Simulation summary

According to r2SCAN, BaAg2SiF8 in P2/m, monoclinic has an E(VB) − E(VB−1) of 0.34 eV.
At the r2SCAN level, Sn3(PO4)2 in P21/c shows an electron density-of-states effective mass of 1.6 m_e, a conduction-band effective DOS at 300 K of 5.3e+19 cm^-3, an energy difference between the first and second conduction bands of 0.00 eV, a valence-band hole effective mass of 1.7 m_e, a hole DOS mass mdh of 2.4 m_e and an effective valence band density of states (300 K) of 9.1e+19 cm^-3.
At the r2SCAN level, Y2ScPt4Ga3 in P-4m2, tetragonal shows an imaginary part of the interband dielectric function at 3 eV of 8.7 and an imaginary part of the interband dielectric function at 5 eV of 8.5.
According to r²SCAN+rVV10, Ba3AuAs in C2/m, monoclinic has a minimum barium–arsenic bond distance d_min of 3.29 Å and a minimum barium–gold bond distance d_min of 3.36 Å.
According to r2SCAN, Ba2Ag3In5 in P-4m2 has an imaginary part of the interband dielectric function at 3 eV of 10 and an imaginary part of the interband dielectric function at 5 eV of 4.0.
At the r²SCAN shifted to the HSE06 gap level, Tl2MgSnO6 in R3, rhombohedral shows a calculated onset energy in excess of the band gap Eg of 0.49 eV, a direct optical absorption onset E_onset at 10 μm⁻¹ of 2.98 eV, a direct contribution to the absorption coefficient at 589 nm of 0.26 per μm and an ideal solar cell efficiency for a 0.5 μm thick absorber with direct absorption only of 13.9 %.
At the r²SCAN+U level, LiWF6 in P-1, triclinic shows a fully spin-polarised energy range at the top of the valence band of 3.81 eV and an absolute difference between majority- and minority-spin CBM energies of 0.47 eV.
Measurements on MnCl2·2H2O (C2/m) find a refractive index of 1.664 (at 589 nm, greatest principal value, grain immersion in white light). According to r²SCAN+U+rVV10 shifted to the HSE06 gap, MnCl2·2H2O in C2/m, monoclinic has a refractive index at 589 nm for light polarized along b of 1.65, a n (λ = 589 nm, E at 40° to a) of 1.66 and a RI at 589 nm (47° from the c axis) of 1.74.
According to r2SCAN, AgInF4 in P2_1/c, monoclinic has an E(VB) − E(VB−1) of 0.32 eV.
According to r²SCAN+U, YUO4 in R-3m, rhombohedral has a V/N of 12.8 Å3/atom.
According to r2SCAN, La3NiPt2In3 in P-62m, hexagonal has a D(EF) with spin-orbit interaction of 0.85 per eV per atom.
At the r²SCAN+rVV10 level, cubic rubidium sulfide shows a me* of 0.36 m_e.
At the r2SCAN level, MnGaSi in I4/mmm, tetragonal shows an average Bader volume of Mn of 11.7 Å3, an average Bader volume of Ga of 17.0 Å3 and an average Bader volume of Si of 10.8 Å3.
At the r2SCAN level, CaZn3O4 in Amm2, orthorhombic shows a number of electrons in occupied 3d states per Zn atom of 9.9, a normalized first moment of the occupied Zn 3d projected density of states about the VBM of -4.70 eV, a number of electrons in occupied 2p states per O atom of 5.4 and a normalized first moment of the occupied O 2p projected density of states about the VBM of -2.27 eV.
At the r2SCAN level, Cs2KMg2F7 in I4/mmm, tetragonal shows a Cs-site Vzz of 5.36 ×10²¹ V/m², a quadrupole asymmetry parameter for cesium of 0.00, an abs(CQ) for Cs of 0.444 MHz, a highest nuclear quadrupole resonance frequency of cesium of 0.095 MHz, a K-site Vzz of -0.12 ×10²¹ V/m² and a quadrupole asymmetry parameter for potassium of 0.00.
According to r2SCAN, NaLi4F6 in Cmcm has a V/N of 9.2 Å3/atom.
At the r2SCAN level, Ba2YPtO6 in Fm-3m, cubic shows an average partial charge on barium by Bader partitioning of 1.58 e, an average partial charge on yttrium by Bader partitioning of 2.18 e, an average partial charge on platinum by Bader partitioning of 1.83 e and an average partial charge on oxygen by Bader partitioning of -1.20 e.
According to r²SCAN+rVV10, bismuth thiophosphate in P2_1/c, monoclinic has an average Bader volume of Bi of 21.4 Å3, an average Bader volume of P of 10.1 Å3 and an average Bader volume of S of 29.0 Å3.
According to r²SCAN+rVV10, TlICl2 in P6_3/mmc, hexagonal has a me* of 1.10 m_e.
According to r2SCAN, Au2AgAl in Imm2, orthorhombic has a mean imaginary part of the interband dielectric function from 800 to 2500 nm of 47.
At the r²SCAN+rVV10 level, Na2MgZnSb2 in Ibam, orthorhombic shows a hole effective mass along the a axis of 0.28 m_e, a c-axis hole effective mass of 0.29 m_e and a hole effective mass along the b axis of 1.4 m_e.
At the r2SCAN level, LaNi6As4 in P-6m2 shows an average Bader volume of La of 19.1 Å3, an average Bader volume of Ni of 11.7 Å3 and an average Bader volume of As of 16.7 Å3.
According to r2SCAN, LaCo8Si5 in I4/mcm, tetragonal has a La-site Vzz of 1.34 ×10²¹ V/m², a quadrupole asymmetry parameter for lanthanum of 0.00, an abs(CQ) for La of 6.67 MHz and a highest nuclear quadrupole resonance frequency of lanthanum of 1.43 MHz.
According to r2SCAN, FeRu6Ga5 in Cmmm, orthorhombic has a plasma energy ħω_p of 3.82 eV, a Fermi velocity vF (rms) of 3.05 ×10⁵ m/s, a resistivity–mean free path product (ρλ) of 11.8 ×10⁻¹⁶ Ω m², a lowest plasma frequency ωp of 3.31 eV, a ħω_p (max) of 4.38 eV and a ρλ along the most favorable axis of 9.10 ×10⁻¹⁶ Ω m².